Computed values

We ran PBE0@PBE on CGeS4 in I-4, no. 82 (in the unit cell of GeSiS4) and found that its calculated band gap is 3.66 eV.
When BiCa2O6Ta in Pmm2, no. 25 is calculated with revPBE, the lowest optical phonon at the zone centre (negative if imaginary) is -138.8 cm⁻¹.
When GeN8Si2Sn3 in Pm, no. 6 (at a pressure of 4 GPa) is calculated with DFT-PBEsol, the volume is 13.0 Å³ per atom.
When GeO6Si2 in C222, no. 21 (-2% (100) biaxial strain) is calculated with DFT (LDA), the mean electron mass is 0.71 electron masses.
When BCoN2 in P-3m1, no. 164 (at a pressure of 8 GPa) is calculated with r2SCAN+rVV10, the density of states within about 0.2 eV of the Fermi level is 0.302 states/eV per atom.
We ran DFT-PBE on ordered Ta0.75Nb0.25Co2 in R3m, no. 160 (-1.5% (0001) biaxial strain) and found that its density of states within about 0.4 eV of the Fermi level is 1.453 states/eV per atom, its spin polarisation near the Fermi level is -9.33 %, its largest spin moment on one atom is 0.327 μB and its mean in-plane stress, positive in tension is -7.493 GPa.
When HgSSeZn in R3m, no. 160 (-2.4% [0001] uniaxial strain) is calculated with DFT (LDA), the volume is 22.3 Å³ per atom.
We ran DFT-PBEsol on CuNi3 in Pm-3m (remark: doubtful) and found that its density of states within about 0.2 eV of the Fermi level is 1.171 states/eV per atom and its spin polarisation near the Fermi level is -56.00 %.
We ran DFT-PBEsol on FNaO3 in P213, no. 198 and found that its lowest optical phonon at the zone centre (negative if imaginary) is 68.91 cm⁻¹, its mean electronic relative permittivity is 2.664, its long-wavelength refractive index (mean over directions) is 1.632 and its birefringence (extraordinary less ordinary index) is 0.000.
In experiments on InAs (zinc blende, F-43m), the band gap is 0.36 eV. We ran DFT (LDA) on InAs in C2/m and found that its calculated band gap is 0.00 eV.
When GeSc2Te4 in I-4m2, no. 119 is calculated with MACE-MPA-0 (machine-learned potential), the volume is 29.6 Å³ per atom.
In experiments on BeO (P63mc), the shear modulus is 168 GPa (isotropic average of measured elastic constants), the Young's modulus is 400 GPa (ceramic, hot pressed), the C11 is 460.6 GPa (single crystal, 300 K), the C12 is 126.5 GPa (wurtzite, single crystal, 298 K, adiabatic) and the C13 is 88.48 GPa (single crystal, 300 K). We ran DFT-PBEsol on wurtzite BeO in P63mc and found that its shear modulus (Hill average) is 154.1 GPa, its Young's modulus (Hill average) is 373.9 GPa, its elastic constant C11 is 435.9 GPa, its elastic constant C12 is 125.4 GPa and its elastic constant C13 is 89.32 GPa.
We ran DFT-r2SCAN on HfNbSi4Ti2 in Pmmm, no. 47 (at a pressure of 2.5 GPa) and found that its lattice constant a is 3.630 Å, its lattice constant b is 4.455 Å, its lattice constant c is 7.553 Å, its density is 6.518 g/cm³ and its mean distance to the nearest neighbour is 2.593 Å.
When AlCsSeTe in Fmmm, no. 69 (-1.5% [010] uniaxial strain) is calculated with optB88-vdW, the mean electron mass is 0.42 electron masses.
When Mg6O7Zn in R-3m, no. 166 is calculated with DFT-PBE, the volume is 9.7 Å³ per atom.
Measurements on unstrained SiC (R3m) find a volume of 10.36 Å³/atom (diffraction). We ran EDIP (force field) on 4H-carborundum (+1% [0001] uniaxial strain) and found that its volume is 10.4 Å³ per atom.